DFT results

| Compound | Symmetry | System | experiment | Theory | Average volume per atom [Å³ per atom] |
|---|---|---|---|---|---|
| L12 AuCu3 | Pm-3m | - | volume = 13.08 Å³/atom (diffraction) | r2SCAN meta-GGA | 13 |
| rhombohedral ordered Cd₀.₂₅Zn₀.₇₅S₀.₇₅Se₀.₂₅ | R3m, no. 160 | ε_biax = +1% in the (0001) plane | - | SevenNet-0 (machine-learned potential) | 23 |
| cubic Zn₃In | Pm3̄m, no. 221 | - | - | DFT-LDA | 16 |
| TiZn2 | P63/mmc | - | volume = 15.19 Å³/atom (diffraction) | SevenNet-l3i5 (machine-learned potential) | 15 |
| cubic NaMg₄Sc | F4̄3m, no. 216 | uniaxial [111] strain of +1.2% | - | SevenNet-0 (machine-learned potential) | 26 |
| orthorhombic NiGe | Pnma, no. 62 | ε_biax = +3% in the (001) plane | unstrained NiGe (Pnma): volume = 13.40 Å³/atom (diffraction) | vdW-DF-C09 | 14 |
| monoclinic Cr₂F₅ | C2/c, no. 15 | spin-restricted | Cr2F5 (C2/c): volume = 12.87 Å³/atom (diffraction) | vdW-DF2 | 12 |
| 4H-SnS₂ | - | - | - | PBE+D3(BJ) | 23 |
| hexagonal Li₂Ag | P6/mmm, no. 191 | - | - | DFT (PBEsol) | 16 |
| tetragonal MgP₂O₆ | P4₂/mnm, no. 136 | - | - | MACE-MPA-0 (machine-learned potential) | 8 |
| fcc Ir | - | - | volume = 14.15 Å³/atom (diffraction) | PW91 | 15 |
| orthorhombic CsRbSiBrI₅ | Imm2, no. 44 | ε_biax = +2.4% in the (001) plane | - | SevenNet-0 (machine-learned potential) | 43 |
| cubic Ti₂IrNi | Fm3̄m, no. 225 | - | - | r2SCAN meta-GGA | 14 |
| Mg2YNbO6 | Cc | - | - | r2SCAN meta-GGA | 13 |
| orthorhombic Pb₂O₃ | Cmcm, no. 63 | uniaxial [100] strain of -1% | unstrained Pb2O3 (P21/c): volume = 15.28 Å³/atom (diffraction) | PET-MAD-S 1.6 (machine-learned potential) | 15 |
| rhombohedral NaYF₄ | R3̄m, no. 166 | - | - | DFT (PBEsol) | 14 |